Computed values

Formula & Symmetry & Case & measured & Theory & Remark & Result \\
\hline
delafossite CuAlO2 & R-3m & +1.6% uniaxial strain along [11-20], other dimensions held & unstrained CuAlO2 (R-3m): static permittivity = 5.5 (single crystal, along c, polarized infrared reflectance) & DFT-PBEsol & - & static ε$_{r}$ 9.7 \\
MgHg$_{2}$Te$_{3}$ & Imm2, no. 44 & - & - & DFT-HSE06 & - & calculated min. direct gap 0.942 eV \\
BN & F-43m, no. 216 & - & thermal conductivity = 7.4 W/(cm K) (zinc blende, 300 K, highest experimentally achieved) & DFT-r2SCAN & - & average κ$_{L}$ at 300 K 842.0 W m⁻¹ K⁻¹; average lattice thermal conductivity of the isotopically pure crystal at 300 K 1858 W m⁻¹ K⁻¹ \\
ordered Li$_{2}$SiSe$_{0.5}$S$_{2.5}$ & P1, no. 1 & - & - & SevenNet-l3i5 (machine-learned potential) & - & isotropic aggregate V$_{S}$ 2.553 km/s; Θ$_{D}$ (elastic) 308.6 K \\
CoPt$_{3}$O$_{6}$ & Cmmm, no. 65 & under 2 GPa & - & DFT-HSE06 & not the ground state & net magnetic moment μ 0.30 μB/atom \\
CaCuBiTe$_{3}$ & P2$_{1}$/m, no. 11 & - & - & AK13 & doubtful & harmonic mean of the directional hole effective masses 0.914 m_e \\
BeZn$_{3}$S$_{4}$ & P-4m2, no. 115 & - & - & DFT (LDA) & - & harmonic mean of the directional hole effective masses 0.402 m_e \\
ordered Hf$_{3}$Ta$_{0.5}$Nb$_{0.5}$Al$_{2}$ & C2/m, no. 12 & - & - & PET-OMAD-S (machine-learned potential) & - & G$_{VRH}$ 52.48 GPa; aggregate Young's modulus Y (VRH) 137.2 GPa; frequency of the highest optical mode at Γ in the computed cell 307.2 cm^-1; energy of mixing ΔE$_{mix}$ (reference states: Hf$_{3}$NbAl$_{2}$ and Hf$_{3}$TaAl$_{2}$, both in space group P-3m1) -0.144 meV per atom; Hill-averaged Poisson ratio 0.307; longitudinal acoustic velocity (polycrystalline average) 4.194 km/s \\